B2 ScRu in Pm-3m by r²SCAN => Poisson's ratio (Voigt–Reuss–Hill average) 0.330, longitudinal wave velocity of the polycrystalline aggregate 5.573 km/s, speed of sound (shear waves, polycrystal) 2.810 km/s, θ_D^el 369.4 K
cubic KSbF6 (potassium antimony hexafluoride) in Fm-3m by PBEsol => Poisson's ratio (Voigt–Reuss–Hill average) 0.347
cubic AuCs4Cl3 in Pm-3m by MACE-MPA-0 (machine-learned potential) => Poisson's ratio (Voigt–Reuss–Hill average) 0.313, longitudinal wave velocity of the polycrystalline aggregate 2.188 km/s, speed of sound (shear waves, polycrystal) 1.141 km/s, θ_D^el 107.2 K
cubic Zr3MgAs in Pm-3m by PBEsol => Poisson's ratio (Voigt–Reuss–Hill average) 0.306, longitudinal wave velocity of the polycrystalline aggregate 5.430 km/s, speed of sound (shear waves, polycrystal) 2.870 km/s, θ_D^el 327.2 K
half-Heusler IrNbGe in F-43m by optB88-vdW => Poisson's ratio (Voigt–Reuss–Hill average) 0.328, longitudinal wave velocity of the polycrystalline aggregate 5.121 km/s, speed of sound (shear waves, polycrystal) 2.593 km/s, θ_D^el 327.9 K
cubic PtNi4Hf in F-43m by PBEsol => Poisson's ratio (Voigt–Reuss–Hill average) 0.295, longitudinal wave velocity of the polycrystalline aggregate 5.287 km/s, speed of sound (shear waves, polycrystal) 2.849 km/s, θ_D^el 409.2 K
Hf3TaAs in Pm-3m by HSE06 => Poisson's ratio (Voigt–Reuss–Hill average) 0.290, longitudinal wave velocity of the polycrystalline aggregate 4.309 km/s, speed of sound (shear waves, polycrystal) 2.345 km/s, θ_D^el 273.6 K
ZB gallium monoarsenide by PBEsol => Poisson's ratio (Voigt–Reuss–Hill average) 0.243, empirically estimated Vickers hardness 6.529 GPa, longitudinal wave velocity of the polycrystalline aggregate 4.902 km/s, speed of sound (shear waves, polycrystal) 2.858 km/s, θ_D^el 333.4 K [experiment: Poisson's ratio = 0.244 (isotropic average of measured elastic constants), microindentation hardness = 720 kgf/mm², longitudinal speed of sound = 5.09 km/s (298 K), transverse speed of sound = 3.35 km/s (single crystal, 300 K, piezoelectrically active shear mode), Debye temperature = 344 K (0 K)]
cubic distrontium silicide by PBEsol => Poisson's ratio (Voigt–Reuss–Hill average) 0.255, longitudinal wave velocity of the polycrystalline aggregate 4.198 km/s, speed of sound (shear waves, polycrystal) 2.408 km/s, θ_D^el 241.6 K
cubic PtRh7 in Fm-3m by PBEsol => Poisson's ratio (Voigt–Reuss–Hill average) 0.262, longitudinal wave velocity of the polycrystalline aggregate 6.112 km/s, speed of sound (shear waves, polycrystal) 3.471 km/s, θ_D^el 480.3 K
cubic HfK2TeO6 in Fm-3m by PBEsol => Poisson's ratio (Voigt–Reuss–Hill average) 0.220, longitudinal wave velocity of the polycrystalline aggregate 7.172 km/s, speed of sound (shear waves, polycrystal) 4.295 km/s, θ_D^el 604.3 K
Mo3Ni in Pm-3n by PBEsol => Poisson's ratio (Voigt–Reuss–Hill average) 0.313, longitudinal wave velocity of the polycrystalline aggregate 6.452 km/s, speed of sound (shear waves, polycrystal) 3.369 km/s, θ_D^el 464.6 K
orthorhombic AlIrCoTi in Pmmm by PBEsol => Poisson's ratio (Voigt–Reuss–Hill average) 0.316, longitudinal wave velocity of the polycrystalline aggregate 5.708 km/s, speed of sound (shear waves, polycrystal) 2.963 km/s, θ_D^el 418.0 K
A15 SnMo3 in Pm-3n by r²SCAN => Poisson's ratio (Voigt–Reuss–Hill average) 0.292, longitudinal wave velocity of the polycrystalline aggregate 6.110 km/s, speed of sound (shear waves, polycrystal) 3.312 km/s, θ_D^el 431.6 K
cubic Al2Rh6B in Fm-3m by PBEsol => Poisson's ratio (Voigt–Reuss–Hill average) 0.305, longitudinal wave velocity of the polycrystalline aggregate 6.312 km/s, speed of sound (shear waves, polycrystal) 3.345 km/s, θ_D^el 472.7 K
rock-salt SnSe in Fm-3m by r²SCAN => Poisson's ratio (Voigt–Reuss–Hill average) 0.248, longitudinal wave velocity of the polycrystalline aggregate 3.987 km/s, speed of sound (shear waves, polycrystal) 2.308 km/s, θ_D^el 253.3 K [experiment: SnSe (Pnma): transverse speed of sound = 1250 m/s (ultrasonic pulse echo); SnSe (orthorhombic distorted rock salt, Pnma): Debye temperature = 188 K (300 K); SnSe (α, Pnma): Poisson's ratio = 0.22, longitudinal speed of sound = 2717 m/s]
MgScAg4 in F-43m by PET-OMat-S (machine-learned potential) => Poisson's ratio (Voigt–Reuss–Hill average) 0.333, longitudinal wave velocity of the polycrystalline aggregate 3.978 km/s, speed of sound (shear waves, polycrystal) 1.989 km/s, θ_D^el 245.7 K
perovskite AlTi3C by PBEsol => Poisson's ratio (Voigt–Reuss–Hill average) 0.227, longitudinal wave velocity of the polycrystalline aggregate 8.506 km/s, speed of sound (shear waves, polycrystal) 5.054 km/s, θ_D^el 688.3 K [experiment: Poisson's ratio = 0.25 (powder)]
Cd4LaY in F-43m by PBEsol => Poisson's ratio (Voigt–Reuss–Hill average) 0.291, longitudinal wave velocity of the polycrystalline aggregate 3.661 km/s, speed of sound (shear waves, polycrystal) 1.988 km/s, θ_D^el 228.9 K
cubic InY3N in Pm-3m by PBEsol => Poisson's ratio (Voigt–Reuss–Hill average) 0.202, longitudinal wave velocity of the polycrystalline aggregate 5.554 km/s, speed of sound (shear waves, polycrystal) 3.393 km/s, θ_D^el 400.6 K
cubic Ba2Ge in Fm-3m by r²SCAN => Poisson's ratio (Voigt–Reuss–Hill average) 0.275, longitudinal wave velocity of the polycrystalline aggregate 2.852 km/s, speed of sound (shear waves, polycrystal) 1.588 km/s, θ_D^el 150.5 K
cubic AgSF6 in Fm-3m by HSE06 => Poisson's ratio (Voigt–Reuss–Hill average) 0.384
cubic ZnSc3O in Pm-3m by HSE06 => Poisson's ratio (Voigt–Reuss–Hill average) 0.186, longitudinal wave velocity of the polycrystalline aggregate 7.113 km/s, speed of sound (shear waves, polycrystal) 4.415 km/s, θ_D^el 569.2 K
ZrCo3B in Pm-3m by HSE06 => Poisson's ratio (Voigt–Reuss–Hill average) 0.294, longitudinal wave velocity of the polycrystalline aggregate 6.849 km/s, speed of sound (shear waves, polycrystal) 3.699 km/s, θ_D^el 551.1 K